Crystal & Symmetry & System & measured & Method & Remark & Result \\
\hline
TaMoReS6 & - & neutral S vacancy (next to 1 Re and 2 Ta) in a sheet, 27-atom cell & - & r2SCAN & - & vertical distance between the top and bottom atoms 3.236 Å; mean radial displacement of the defect's first coordination shell (positive outward) -0.007 Å; displacement d_max of the most displaced host atom 0.099 Å \\
rhombohedral Sc2BiS & R-3m, no. 166 & - & - & MACE-MPA-0 (machine-learned potential) & - & mean atomic volume 22 A^3/atom \\
monoclinic KGaSe2 & C2/c, no. 15 & - & - & HSE06 & - & enthalpy of formation -1.1 eV atom⁻¹ \\
orthorhombic strontium trisulfide (SrS3) & Aea2, no. 41 & substitutional Lu on the Sr site, 25% Lu doping & - & MS1 & - & cell spin magnetic moment 1 μ_B; highest spin magnetic moment among all atomic sites 0.175 μ_B \\
MoFe2Pt3 & P4/mmm & (101) surface, 10.5 Å film & - & HSE06 & - & DOS within ~0.2 eV of EF 0.403 states/eV per atom; spin polarization ratio near the Fermi energy -18.01 %; highest spin magnetic moment among all atomic sites 3.576 μ_B \\
tetragonal V5W4 & I4/mmm, no. 139 & substitutional Ti on the vanadium site (8-fold site), substituted fraction x = 1/15 & - & PBEsol & - & DOS within ~0.4 eV of EF 1.039 states/eV per atom \\
beta-germanium nitride & - & substitutional Fe on the Ge site, substituted fraction x = 1/18 & - & MS0 & - & cell spin magnetic moment 2 μ_B; highest spin magnetic moment among all atomic sites 1.478 μ_B \\
tetragonal Pd4Co3NiGe4 & I-42m, no. 121 & - & - & SevenNet-l3i5 (machine-learned potential) & - & K0 166 GPa \\
monoclinic In3PAs2 & P21, no. 4 & neutral As vacancy (site 2 of 2), supercell of 24 atoms & undoped In3PAs2 (alloy, F-43m): band gap = 0.7 eV (0 K, transmission edge and photoluminescence) & DD-RSH-CAM & - & calculated maximum gap around the Fermi energy 0.374 eV; calculated energy separation between the highest filled and lowest empty states 0.000 eV \\
La3AuGa2 & P4/mmm & - & - & PET-MAD-S 1.6 (machine-learned potential) & - & mean atomic volume 27 A^3/atom \\
β-arsenic tritelluride & - & substitutional Ca on the Te site (6-fold site), substituted fraction x = 1/21 & - & r2SCAN+D3(BJ) & - & substitution energy E_sub -1.5 eV \\
orthorhombic Y4S3O4 & Amm2, no. 38 & - & - & r2SCAN & - & enthalpy of formation -3.2 eV atom⁻¹ \\
trigonal TaMo5 & P-3m1, no. 164 & (10-10) face, d_slab = 7.7 Å & - & HSEsol+SOC & - & work function 4.3 eV \\
rhombohedral Hf3SSe2Te3 & R3, no. 146 & - & - & r2SCAN+rVV10 & doubtful: the gap is so narrow that the bands may be crossed or inverted & calculated E_gap 0.0 eV \\
monoclinic Ba2TaN3 & C2/c, no. 15 & (001) face, d_slab = 19.7 Å & - & HSE06 & - & electron affinity (EA) 1.3 eV \\
CoNi & - & (001) film, about 8 Å thick ({10-11} on the underlying hexagonal axes) & - & HLE17 & - & magnetic moment per atom 1.2 Bohr magnetons per atom \\
K2Li2SnTe4 & - & (110)-oriented film, ~9 Å thick, indexed on the ordered crystal's axes & - & HSE06 & - & calculated E_gap 2.2 eV \\
tetragonal Pt9Pd2Au & P4/mmm, no. 123 & neutral Pd on the Pt site (site 2 of 4), 24-atom cell, chemical potentials of the pure elements & - & AM05 & doubtful: it includes the strain energy of another functional's geometry & energy of formation 0.0 eV \\
monoclinic CaY2ZrAs4 & P2/m, no. 10 & neutral Ca vacancy, 32-atom cell, chemical potentials of the pure elements & - & HSE06 & doubtful: it includes the strain energy of another functional's geometry & energy of formation 5.2 eV \\
SrNbIr & P4/nmm & - & - & LDA & - & DOS within ~0.2 eV of EF 0.802 states/eV per atom \\
hexagonal PrZn3P3 & P63/mmc, no. 194 & substitutional Sr on the Pr site, substituted fraction x = 1/6 & - & PBEsol & - & length of lattice vector a 3.979 Å; c lattice constant 19.60 Å; average nearest-neighbor distance at the 6-coordinate dopant site 2.924 Å; volumetric strain based on volume per atom 0.417 % \\
trigonal Pb3Sn3S2Se4 & P-3m1, no. 164 & (10-10) face, d_slab = 7.3 Å & - & HISS & - & calculated minimum direct energy gap 1.353 eV \\
CaF2-type nickel disilicide & - & substitutional Co on the Si site, substituted fraction x = 1/32 & - & r2SCAN & - & DOS within ~0.4 eV of EF 0.265 states/eV per atom \\
cubic Cu7Zn & Fm-3m, no. 225 & substitutional Au on the Zn site, substituted fraction x = 1/4 & - & r2SCAN & doubtful & substitution energy E_sub 0.2 eV \\